Simulation summary

[PET-OMAD-S (machine-learned potential)] TiTaCN (P4/mmm): energy of formation = -1.28 eV/atom
[PBE] CaGaSiH (#156): energy of formation = -0.37 eV/atom
[PBEsol] KO3Cl phase II (#160): energy of formation = -0.84 eV/atom; vs experimental value: KO3Cl (monoclinic, P21/m): formation enthalpy -93.5 kcal/mol (298 K)
[RPBE] VNb2CN2 (#139) (remark: doubtful: it includes the strain energy of another functional's geometry): energy of formation = -0.73 eV/atom
[PBE] NbIr (P4/mmm): energy of formation = -0.50 eV/atom
[PBEsol] LaPS4 (#82): energy of formation = -1.06 eV/atom
[LDA] RbLaS2 (#166): energy of formation = -2.01 eV/atom
[LDA] NaN3 (#166): energy of formation = -0.47 eV/atom; vs experimental value: formation enthalpy 5.1 kcal/mol
[revPBE] nitratine (NaNO3) (#167): energy of formation = -1.00 eV/atom; vs experimental value: formation enthalpy -467.9 kJ/mol (298 K)
[PBEsol] In2GaPSb2 (#119): energy of formation = -0.10 eV/atom
[PET-OMat-S (machine-learned potential)] SrCd2P2 (#164): energy of formation = -0.60 eV/atom
[r²SCAN+D3(BJ)] RbNa3Br4 (Pm-3m) (remark: doubtful: it includes the strain energy of another functional's geometry): energy of formation = -1.93 eV/atom
[LDA] TiWRuCu (#99) (remark: doubtful: it includes the strain energy of another functional's geometry): energy of formation = -0.08 eV/atom
[PBEsol] otavite (CdCO3) (#167): energy of formation = -1.42 eV/atom; vs experimental value: formation enthalpy -178.2 kcal/mol (298 K)
[PBE] LiNO3 (R-3c): energy of formation = -0.97 eV/atom; vs experimental value: formation enthalpy -482.9 kJ/mol (298.15 K, National Bureau of Standards evaluation of thermochemical measurements)
[revPBE] NbTaC2 (#129) (remark: doubtful: it includes the strain energy of another functional's geometry): energy of formation = -0.63 eV/atom
[PET-MAD-S 1.6 (machine-learned potential)] HfTaTi2N4 (#119): energy of formation = -1.73 eV/atom
[PBE] SnCu2 (I4/mmm): energy of formation = 0.08 eV/atom
[LDA] HfTaCN (#123): energy of formation = -1.37 eV/atom
[PET-MAD-S 1.6 (machine-learned potential)] TaWAl4 (P4/mmm): energy of formation = -0.10 eV/atom
[PBE] Ag2Sn (Fm-3m): energy of formation = 0.13 eV/atom
[PET-OMat-S (machine-learned potential)] NaLi5S3 (#44): energy of formation = -1.28 eV/atom
[PBEsol] VNb2N3 (P-6m2): energy of formation = -1.29 eV/atom
[MACE-MPA-0 (machine-learned potential)] D022 TiAl3: energy of formation = -0.41 eV/atom; vs experimental value: formation enthalpy -146.4 kJ/mol (DO22, 298 K)
[MS2] AlH3 (#167) (remark: doubtful: it includes the strain energy of another functional's geometry): energy of formation = -0.13 eV/atom; vs experimental value: formation enthalpy -2.7 kcal/mol, or -0.0293 eV/atom (298 K)
[PBEsol] CdZrO3 (#148): energy of formation = -2.53 eV/atom
[LDA] LiAgIn2Te4 (#82): energy of formation = -0.40 eV/atom
[r2SCAN] RuAgCu2 (#156): energy of formation = 0.30 eV/atom
[SevenNet-0 (machine-learned potential)] beta-NiZn (#221): energy of formation = -0.24 eV/atom
[MACE-MPA-0 (machine-learned potential)] CaSn2Ge2 (P-3m1): energy of formation = -0.17 eV/atom
[vdW-DF-C09] SrZn2As2 (#164) (remark: doubtful: it includes the strain energy of another functional's geometry): energy of formation = -0.66 eV/atom
[LDA] cubic V3Si: energy of formation = -0.52 eV/atom; vs experimental value: formation enthalpy -0.401 eV/atom (A15, 298 K)